Crystal	Symmetry	System	Theory	Remark	Result	measured
ordered GeS₀.₅Te₀.₅	#8	under uniaxial strain of -1.2% in the [100] direction	PBE	-	unit-cell edge length b 4.039 Å; cell length c 6.912 Å; ρ 5.146 g/cm^3; mean NN distance 2.602 Å; smallest first-neighbour distance of germanium 2.498 Å; average transverse strain 0.191 %	-
Ga₂La	#191	-	PBEsol	-	Debye temperature derived from elastic moduli 335.8 K	-
CuTi	#187	under an applied pressure of 2.5 GPa	revPBE	-	volume per atom 14.6 Å³/atom	CuTi (P4/mmm) at ambient pressure: volume = 14.08 Å³/atom (diffraction)
Ge₂SiP₃	-	freestanding sheet	HSE06@PBE	-	calculated electronic band gap 2.42 eV	-
szomolnokite (H2FeSO5)	C2/c	+0.75% shear strain between [100] and [010]	SevenNet-0 (machine-learned potential)	not the ground state	strain-induced change in total energy 0.044 meV atom⁻¹; shear stress σs 0.180 GPa	-
AlTi₄CuSe₈	#216	-	PBE	-	ρ 5.018 g/cm^3; mean NN distance 2.427 Å; cell length a 10.65 Å; mean distance between the titanium site and the 6 closest atoms 2.627 Å	-
CdBa₂B₆O₁₂	#148	constrained to the Ba₂MgB₆O₁₂ lattice	vdW-DF2	-	calculated electronic band gap 4.65 eV	unstrained CdBa2B6O12 (R-3): band gap = 4.59 eV (powder, UV-vis-NIR diffuse reflectance)
InBSb2	P-4m2	-	PBE	-	bulk modulus B 55 GPa	-
ordered PbZr₀.₅Hf₀.₅O₃	#25	-	PBEsol	doubtful	reciprocal of the direction-averaged inverse hole effective mass 0.561 m0	-
Ni₃PtGeSi₃	#6	under uniaxial strain of +1.2% in the [010] direction	PBE	-	density of electronic states g(E) within roughly 0.2 eV on either side of the Fermi level 0.299 states/eV per atom	-
NiClI	-	freestanding sheet, in-plane εxx = εyy = -1%	PBEsol	-	mean NN distance 2.491 Å; z_max − z_min of the atomic positions 2.799 Å; smallest first-neighbour distance of chlorine 2.416 Å; maximum first-shell bond length around chlorine 2.416 Å	-
CrMn3Zn4	P4/mmm	-	PBEsol	not the ground state	volume per atom 12.9 Å³/atom	-
ordered Mg₀.₇₅Zn₀.₂₅O	#215	-0.5% equibiaxial strain in (001)	rigid-ion Morse (force field)	-	volume per atom 12.0 Å³/atom	-
ordered ReSSe₀.₅Te₀.₅	#156	-	PBE+D3(BJ)	-	density of electronic states g(E) within roughly 0.2 eV on either side of the Fermi level 0.728 states/eV per atom	-
AlScY₂O₆	#187	-	r2SCAN	-	bulk modulus B 174 GPa	-
ordered BaZr₀.₅Ti₀.₅O₃	#225	under uniaxial strain of -0.5% in the [111] direction	r2SCAN	doubtful: the result may have an error that comes from the set-up or the analysis	conduction-band effective mass 0.66 m0	-